When FeBe3CsF9 in P1, triclinic is calculated with PBE+U, the net magnetic moment is 0.3 μB per atom.

We ran SCAN on SnSb in P6/mmm, hexagonal and found that its density of states within about 0.2 eV of the Fermi level is 0.482 states/eV per atom and its mean Fermi velocity is 14.29 10⁵ m/s.

We ran PBEsol on CrNaS2 in P-3m1, trigonal and found that its net magnetic moment is 0.8 μB per atom.

We ran PBE on BaPbSn2O6 in P4/mmm and found that its volume is 14 Å³ per atom.

We ran PBEsol on VZrSe4 in P4/mmm, tetragonal and found that its density is 5.997 g/cm³, its mean distance to the nearest neighbour is 2.714 Å, its lattice constant a is 4.459 Å, its lattice constant c is 6.381 Å and its mean distance from the V site to its 4 nearest neighbours is 2.699 Å.

We ran PBEsol on Ag2Te in Cmce and found that its formation energy is 0.0 eV per atom. As measured, Ag2Te (P21/c) has a formation enthalpy of -37.22 kJ/mol (tabulated standard enthalpy of formation).

We ran MACE-MPA-0 (machine-learned potential) on FeSb2 in Fmmm, orthorhombic (remark: not the ground state) and found that its volume is 20 Å³ per atom. Experiment gives FeSb2 (Pnnm) a volume of 20.32 Å³/atom (diffraction).

When Mo2WTa2 in I4mm, tetragonal (+1.5% isotropic strain within the (001) plane) is calculated with PBEsol, the lattice constant a is 3.227 Å, the lattice constant c is 15.80 Å, the density is 14.89 g/cm³, the mean distance to the nearest neighbour is 2.750 Å, the shortest distance from W to its first shell of neighbours is 2.724 Å and the longest distance from W to its first shell of neighbours is 3.227 Å.